Compound & Symmetry & Case & experiment & Theory & Remark & Calculated band gap [eV] \\
\hline
orthorhombic ordered Hf$_{0.75}$Zr$_{0.25}$O$_{2}$ & Pmm2, orthorhombic & -1.6% biaxial strain in the (001) plane & - & GGA-PBEsol & - & 4.36 \\
MoSTe & - & 2D slab & - & HSEsol & doubtful: the step to a band edge, which was taken from another method's bands, may not hold here & 0.29 \\
C14 TiMn$_{2}$ & - & +2.4% biaxial strain in the (0001) plane & - & LDA (VWN) & - & 0.00 \\
KAgBr2 & P-3m1 & - & - & HSE06@PBE & - & 3.57 \\
monoclinic ordered MoS$_{1.25}$Se$_{0.25}$Te$_{0.5}$ & Cm, monoclinic & +1.5% biaxial strain in the (100) plane, other dimensions held & - & GGA-PBE & - & 0.40 \\
cubic PdIn & Pm$\bar{3}$m, cubic & at 3 GPa & PdIn (B2, Pm-3m) at ambient pressure: band gap = 0 eV (a metal, no gap) & r²SCAN & - & 0.00 \\
WSSe & - & 2D slab & - & HSEsol & - & 2.38 \\
tetragonal Fe$_{3}$Co$_{2}$Ni & P4/mmm, tetragonal & -3.6% biaxial strain in the (001) plane, other dimensions held & - & r²SCAN & - & 0.00 \\
hexagonal Nb$_{5}$As$_{6}$ & P6$_{3}$/mcm, hexagonal & - & - & r²SCAN & - & 0.00 \\
zircon-type ScAsO$_{4}$ & - & - & - & HSE & - & 5.64 \\
wurtzite BP & - & - & BP (phase not stated): band gap = 2.1 eV (approximate value) & r²SCAN0 & - & 2.62 \\
tetragonal Mg$_{2}$Pb$_{3}$As$_{3}$ & P4mm, tetragonal & - & - & r²SCAN+rVV10 & - & 0.00 \\
HfPtS4 & P2/m & -1.5% uniaxial strain along [100] & - & optB88-vdW & - & 0.65 \\
tetragonal LaVO$_{4}$ & I4$_{1}$/amd, tetragonal & +1% biaxial strain in the (100) plane & unstrained LaVO4 (monoclinic monazite, P21/c): band gap = 3.5 eV (powder) & r²SCAN & - & 3.36 \\
cubic BaTiO$_{3}$ & Pm$\bar{3}$m, cubic & - & band gap = 3.41 eV (thermal gap from high-temperature equilibrium conductivity (above 600 C), conductivity minimum vs PO2) & HSE & - & 3.03 \\
colquiriite LiCaAlF$_{6}$ & - & +0.75% biaxial strain in the (0001) plane & unstrained LiCaAlF6 (P-31c): optical gap = 11.07 eV (VUV absorption edge at 112 nm) & HSE06@PBE & - & 10.10 \\
monoclinic SnGeSiN$_{4}$ & Pm, monoclinic & +1.8% shear strain between [010] and [001] & - & PBE+D3(BJ) & - & 1.46 \\
LaY2LuO6 & P3m1 & +1.5% uniaxial strain along [0001] & - & HSE06@PBE & - & 5.92 \\
RbBr2Cl & P4/mmm & - & - & HSE06@PBE & - & 2.86 \\
rhombohedral Co$_{3}$GaSnS$_{2}$ & R$\bar{3}$m, rhombohedral & - & - & GGA-PBE & - & 0.00 \\
trigonal ordered WS$_{0.5}$Se$_{1.5}$ & P3m1, trigonal & +1.5% uniaxial strain along [1-100] & - & HSE & - & 1.31 \\
W2PtS4Se2 & Cm & - & - & GFN1-xTB (tight binding) & doubtful: it relaxed to a cell whose proportions differ from the given one's by over 8% & 0.00 \\
2H delafossite CuAlO$_{2}$ & - & - & - & PBE0 & - & 4.29 \\
rhombohedral In$_{7}$P$_{5}$As$_{2}$ & R3m, rhombohedral & +0.5% biaxial strain in the (0001) plane & - & GGA-PBE & - & 0.00 \\
AlVRe2 & F-43m & -1.5% uniaxial strain along [001] & - & GGA-PBEsol & - & 0.00 \\
tetragonal ordered Sc$_{0.4}$Ga$_{0.4}$Al$_{0.2}$N & I4mm, tetragonal & on the lattice of Sc2In2AlN5 & - & GGA-PBEsol & - & 0.58 \\
GaAl2Bi3 & Imm2 & on the lattice of GaAl2Sb3 & - & r²SCAN & doubtful: the gap is so narrow that the bands may be crossed or inverted & 0.13 \\
MgLiN & F-43m & - & MgLiN (alloy, Fm-3m): band gap = 3.3 eV & LAK & - & 3.32 \\
trigonal ordered Si$_{0.5}$Ge$_{0.5}$ & P3m1, trigonal & -0.5% uniaxial strain along [1-100] & Si0.5Ge0.5 (alloy, amorphous): optical gap = 1.43 eV (film, hydrogenated a-Si,Ge:H, about 50 at.% Ge, magnetron sputtered, Tauc plot) & WC & - & 0.37 \\
monoclinic AuCu$_{7}$O$_{4}$ & P2/m, monoclinic & - & - & HSEsol & - & 1.77 \\
tetragonal NaAs & P4/mmm, tetragonal & - & - & revPBE & - & 0.00 \\
rhombohedral AgNbN$_{2}$ & R$\bar{3}$m, rhombohedral & - & - & PBE0@PBE & - & 2.64 \\